With SevenNet-0 (machine-learned potential), we obtain for Cs2LiSbI6 (Fm-3m) (remark: without LO-TO splitting) a highest optical phonon frequency at Γ of 153 1/cm.
With PET-OMat-S (machine-learned potential), we obtain for O₄VW (Cmmm) (remark: doubtful: it relaxed to a cell whose proportions differ from the given one's by over 8%; without LO-TO splitting) a highest optical phonon frequency at Γ of 823 1/cm.
Calculations on monoclinic HfO₂ (pressurized to 3 GPa) with DFT (PBEsol) (remark: without LO-TO splitting) yield a highest optical phonon frequency at Γ of 776 1/cm. Experimentally, HfO2 (P21/c) at ambient pressure has a highest zone-centre phonon of 773 cm⁻¹ (Raman scattering).
Calculations on B2 LiPd (ε_biax = +1% in the (001) plane) with PET-OMAD-S (machine-learned potential) (remark: without LO-TO splitting) yield a highest optical phonon frequency at Γ of 387 1/cm.